Computed values

Compound & Symmetry & Case & measured & Theory & Remark & Result \\
\hline
tetragonal ordered Ba$_{0.5}$Sr$_{0.5}$CuSF & P4mm, no. 99 & shear strain of +1.2% between the [110] and [001] directions & - & DFT-HSE06 & - & calculated minimum direct energy gap 2.902 eV \\
trigonal ordered TaSnS$_{3.5}$Se$_{0.5}$ & P3m1, no. 156 & - & - & HSE06+D3(BJ) & - & lowest zone-center optical phonon frequency (negative if imaginary) 22.69 1/cm \\
HfZr2Se3S3 & P1 & - & - & MACE-MPA-0+D3(BJ) (machine-learned potential) & - & E$_{form}$ -1.5 eV atom⁻¹ \\
cubic YTiIrZn & F$\bar{4}$3m, no. 216 & - & - & DFT-HSE06 & - & calculated VBM–CBM gap 0.0 eV \\
tetragonal VAg$_3$Cu$_2$ & P4/mmm, no. 123 & - & - & PET-MAD-S 1.6 (machine-learned potential) & not the ground state; without LO-TO splitting & highest-frequency Γ mode without LO–TO splitting 230 1/cm \\
monoclinic Tl$_3$InP$_2$Bi$_2$ & C2, no. 5 & - & - & DFT-r2SCAN & - & average distance d$_{avg}$ from In to the 4 nearest atoms 2.748 Å; average distance d$_{avg}$ from Tl to the 4 nearest atoms 2.806 Å \\
orthorhombic ordered Ga$_{0.5}$Al$_{0.5}$P$_{0.5}$Sb$_{0.5}$ & Pmm2, no. 25 & - & - & PET-MAD-S 1.6 (machine-learned potential) & without LO-TO splitting & highest-frequency Γ mode without LO–TO splitting 394 1/cm \\
rhombohedral HfSH$_2$ & R$\bar{3}$m, no. 166 & - & - & r2SCAN+D3(BJ) & without LO-TO splitting & highest-frequency Γ mode without LO–TO splitting 1417 1/cm \\
cubic Nb$_2$MoRh & Fm$\bar{3}$m, no. 225 & - & - & MS2 & - & average volume per atom 16 Å³ per atom \\
BeZn3Te4 & P-43m & -1.5% biaxial strain in the (001) plane & - & MACE-MPA-0 (machine-learned potential) & - & energy relative to the unstrained structure 2.550 meV per atom; average in-plane normal stress (+ tensile, − compressive) -0.982 GPa \\
hexagonal Ti$_4$InSnC$_2$ & P$\bar{6}$m2, no. 187 & - & - & SCAN & - & average volume per atom 15 Å³ per atom \\
hexagonal Mg$_5$ZnO$_6$ & P$\bar{6}$m2, no. 187 & - & - & PBE0-1/3 & - & calculated minimum direct energy gap 6.091 eV; median optical transition energy 13.99 eV \\
rhombohedral ordered Ga$_{0.2}$In$_{0.8}$As$_{0.6}$Sb$_{0.4}$ & R3m, no. 160 & - & - & DFT-PBEsol & without LO-TO splitting & highest-frequency Γ mode without LO–TO splitting 241 1/cm \\
orthorhombic In$_2$BiSbS$_6$ & Pmn2$_1$, no. 31 & +1.5% biaxial (100) strain at constant perpendicular cell length & - & DFT-r2SCAN & - & lowest zone-center optical phonon frequency (negative if imaginary) 21.15 1/cm \\
wurtzite GaAs & P63mc & +2.25% shear strain between [0001] and [11-20] & GaAs (P63mc): highest zone-centre phonon 267 cm⁻¹ (nanostructure, Raman scattering at room temperature) & DFT-HSE06 & without LO-TO splitting & highest-frequency Γ mode without LO–TO splitting 269 1/cm \\
tetragonal Y$_2$ScMg & P4mm, no. 99 & - & - & PET-OMat-S (machine-learned potential) & without LO-TO splitting & highest-frequency Γ mode without LO–TO splitting 223 1/cm \\